Computed values

With r2SCAN meta-GGA, we obtain for a sheet of HfZrTi2Se8 (+1% uniaxial strain in its plane, at right angles to a shortest lattice vector) an electron affinity χ of 5.41 eV.
With GGA-PBEsol, we obtain for intermetallic FeTi2Ga2 in P4/mbm (biaxially strained by +1.5% in the (001) plane) a calculated electronic band gap of 0.00 eV.
Calculations on Ga5Al2P4Sb3 in R3m with r2SCAN meta-GGA yield a volume of 24.0 A^3/atom.
With HSE06 hybrid DFT, we obtain for the tantalum iridium germanide TaIrGe in P-43m (remark: doubtful: it includes the strain energy of another functional's geometry) a ΔE vs. F-43m order of 336.6 meV per atom.
Calculations on intermetallic Mo3Ta5 in P4/mmm with PET-OMat-S (machine-learned potential) yield a B_0 of 212 GPa.
Calculations on Eu2BiSb2 in Immm (at 1 GPa) with GGA-PBEsol yield a N(E) within ~0.2 eV of E_F of 1.911 states/eV per atom, a DOS spin polarization near E_F of 81.92 % and a largest atomic spin magnetic moment of 6.517 μB.
Calculations on C17H15NO4 in P1 with rVV10 (remark: doubtful: the cell isn't fully relaxed) yield a volume of 9.2 A^3/atom. As measured, it has a volume of 10.02 Å³/atom (293 K, diffraction).
Calculations on Ag2ZnSiSe2Te2 in C2 with GGA-PBEsol (remark: doubtful: the gap is so narrow that the bands may be inverted) yield a m_h* (harmonic average over directions) of 0.347 m0.
With DFT-LDA, we obtain for Mn2CoAuSb2 in P-4m2 a net spin moment of 1.33 μB per atom.
Calculations on intermetallic LaAuCuGa2 in P4/nmm (biaxially strained by -0.5% in the (001) plane) with r2SCAN meta-GGA yield a strain perpendicular to the (001) plane of 0.499 %.
With r2SCAN meta-GGA, we obtain for Mg2AgO6Cl in R3 a ρ of 3.732 g/cm³, a mean nearest-neighbour (NN) spacing of 1.773 Å, a lattice constant a of 5.317 Å, a unit cell dimension c of 15.70 Å and a mean Cl-site bond distance (CN = 6) of 2.173 Å.
Calculations on CsPbCO3H in P-6m2 (at p = 4.5 GPa) with GLLB-SC yield a m_h* (harmonic average over directions) of 0.239 m0.
Calculations on intermetallic Co4NiPt4Cu in Cm (at p = 6 GPa) with GGA-PBEsol yield a lattice constant a of 15.73 Å, a b-axis lattice constant of 2.634 Å, a unit cell dimension c of 6.149 Å, a ρ of 15.32 g/cm³, a mean nearest-neighbour (NN) spacing of 2.467 Å and a shortest Ni nearest-neighbour distance of 2.509 Å.
With TM, we obtain for simple cubic BaBiO3 a volume of 16.8 A^3/atom. In experiments on BaBiO3 (C2/m), the volume is 16.35 Å³/atom (diffraction).
With GGA-PBEsol, we obtain for NaBa2O6At in Fm-3m an electron effective mass m* of 0.43 m0.
Calculations on intermetallic ScRuAl5 in P4/mmm with HSE06 hybrid DFT (remark: without LO-TO splitting) yield a maximum zone-center phonon frequency (no LO-TO splitting) of 373 cm^-1.
With r2SCAN meta-GGA, we obtain for intermetallic CaAu4In2 in I4/mmm (biaxially strained by -2% in the (100) plane) a N(E) within ~0.2 eV of E_F of 0.276 states/eV per atom, an energy difference ΔE with respect to the unstrained lattice of 6.770 meV per atom and a ⟨σ_∥⟩ (tension positive) of -2.775 GPa.
With r2SCAN meta-GGA, we obtain for Zn3Pb5Se4Te4 in Cm a mean Pb-site bond distance (CN = 4) of 3.083 Å.
With BEEF-vdW, we obtain for the hafnium tin telluride Hf2SnTe6 in C2/m a N(E) within ~0.2 eV of E_F of 0.379 states/eV per atom.
Calculations on Co4P6N12S in I-43m with HSE06 hybrid DFT (remark: not the ground state) yield a net spin moment of 0.52 μB per atom.
Calculations on Ti2AuNiCu2In2 in P-4m2 with HSE12s+SOC yield a volume of 15.5 A^3/atom.
Calculations on CaAs2O4 in I4/mmm with HSE06 hybrid DFT yield a calculated electronic band gap of 2.08 eV.
With rev-vdW-DF2, we obtain for Cd3SiS2F6 in P-3m1 a volume of 16.9 A^3/atom.
With r2SCAN meta-GGA, we obtain for InB2N3 in P63/m an electron effective mass m* of 0.31 m0.